Simulation summary

crystal & space group & system & experiment & theory & remark & result \\
\hline
S5 Ta2 & Cmmm & external pressure of 1.5 GPa & - & DFT-LDA & - & V/N 22.6 Å³/atom \\
indium pyrosilicate & C2/m & in the In2Ge2O7 lattice & - & HSE06@PBE & - & computed energy gap 3.95 eV \\
In2 S1 Se1 & - & two-dimensional (2D) nanosheet & - & hybrid DFT (HSE06) & - & computed lowest direct bandgap 2.805 eV \\
Ga5 In1 P6 & Cm & - & - & PBE+rVV10L & - & electron effective mass 0.09 mₑ \\
Hf1 Pt7 Si8 & Pm & - & - & DFT (PBEsol) & - & average DOS within approximately ±0.4 eV of the Fermi level 0.345 states/eV per atom \\
cinnabar mercury(II) telluride & - & external pressure of 2 GPa & - & PW91 & - & min. optical phonon freq. at Γ (imag. as negative) 30.26 cm-1 \\
V2O5 & - & sheet & - & HSEsol & - & computed lowest direct bandgap 3.162 eV \\
O4 Si1 Sn1 & Cmmm & (001)-plane biaxial strain: +1% & - & DFT (PBEsol) & - & strain energy 2.259 meV per atom; average in-plane stress (tensile positive) 3.965 GPa \\
cubic PrO2 & - & external pressure of 8 GPa & PrO2 (Fm-3m) at ambient pressure: volume = 13.08 Å³/atom (diffraction) & PBEsol+U & - & V/N 12.8 Å³/atom \\
N4 Nb1 Ta1 Ti2 & P2/m & shear strain of +3.6% between the [001] and [010] directions & - & DFT (PBE) & - & average DOS within approximately ±0.2 eV of the Fermi level 0.446 states/eV per atom; strain energy 6.562 meV per atom; stress in shear 5.802 GPa \\
Ge1 Ir2 Ni6 Si3 & Pm & - & - & PET-OMat-S (machine-learned potential) & - & heat of formation -0.47 eV per atom \\
C15 CaPt2 & Fd-3m & at 1.5 GPa & - & optB88-vdW & - & computed energy gap 0.00 eV \\
Hg2 Pb3 Se5 & C2/m & - & - & MACE-MPA-0 (machine-learned potential) & - & heat of formation -0.35 eV per atom \\
alpha-caesium antimony chloride & P321 & - & - & DFT (r2SCAN) & doubtful: it includes the strain energy of another functional's geometry & heat of formation -1.64 eV per atom \\
MnP-type nickel monogermanide & - & (100)-plane biaxial strain: -1.6% & unstrained NiGe (Pnma): volume = 13.40 Å³/atom (diffraction) & DFT (PBEsol) & - & V/N 12.9 Å³/atom \\
TaCo3 & R-3m & +4.5% uniaxial strain along [0001], other dimensions held & - & DFT (PBE) & - & average nearest-neighbor distance ⟨dNN⟩ 2.513 Å; minimum distance from Co to its nearest neighbors 2.447 Å; maximum first-shell bond length around cobalt 2.707 Å \\